DFT results

1. AgAlCd₂Se₄ in P1, no. 1, P1 order with 54% unlike pairs: r²SCAN volume 26.8 Å³ per atom
2. Ti2GeAs3 in P-4m2: HSE volume 16.4 Å³ per atom
3. K2CaHfSe4 in P2/m: r²SCAN volume 27.8 Å³ per atom
4. ordered CdS₀.₆Se₀.₄ in Cm, no. 8: GGA-PBEsol volume 26.1 Å³ per atom
5. AuClI₂K₄ in P2/m, no. 10: HSE volume 40.7 Å³ per atom
6. CsMg2Cu2As3 in Pmmm: GGA-PBEsol volume 22.6 Å³ per atom
7. As₅Ga₆InP₂ in Imm2, no. 44: r²SCAN volume 22.8 Å³ per atom
8. Bi2MnAlO6 in P4/mmm: SevenNet-0 (machine-learned potential) volume 11.7 Å³ per atom
9. SbSc₂ in P4/nmm, no. 129: r²SCAN volume 23.3 Å³ per atom; vs experiment: volume = 23.09 Å³/atom (293 K, diffraction)
10. GaNiV in P6₃/mmc, no. 194: r2SCAN+rVV10 volume 12.4 Å³ per atom
11. BrCN in R3m, no. 160: HSE06+D3 volume 23.9 Å³ per atom
12. Br₂Ga in Cm, no. 8: BEEF-vdW volume 38.4 Å³ per atom
13. FeMn₂Ni₆ in C2/m, no. 12: SevenNet-0 (machine-learned potential) volume 11.3 Å³ per atom
14. Y2AuPd3 in P4mm: HSE volume 19.6 Å³ per atom
15. Cl₃CsGa in Pm3̄m, no. 221: r²SCAN volume 27.2 Å³ per atom
16. Co2PdSiO4 in Fmm2, +3% biaxial strain in the (001) plane: mBEEF volume 12.2 Å³ per atom
17. Zr4Ti2BSb2 in Amm2: SevenNet-l3i5 (machine-learned potential) volume 19.4 Å³ per atom
18. Fe₆Pd in C2/m, no. 12: GGA-PBEsol volume 11.8 Å³ per atom
19. MnSe₄SiTl₂ in I4̄2m, no. 121: SevenNet-l3i5 (machine-learned potential) volume 27.9 Å³ per atom
20. C₈H₇NO₂ in P2₁, no. 4: rVV10 volume 9.5 Å³ per atom; vs experiment: volume = 9.86 Å³/atom (110 K, diffraction)
21. Rh7Sn3 in C2/m, +1.5% uniaxial strain along [010]: r²SCAN volume 15.6 Å³ per atom
22. Ca3PbSe4 in I4/mmm: PET-OMat-S (machine-learned potential) volume 27.5 Å³ per atom
23. LaBi in Pm-3m: GGA-PBEsol volume 31.6 Å³ per atom
24. CsCl-type AuTi: LDA (remark: doubtful) volume 16.2 Å³ per atom; vs experiment: volume = 17.23 Å³/atom (diffraction)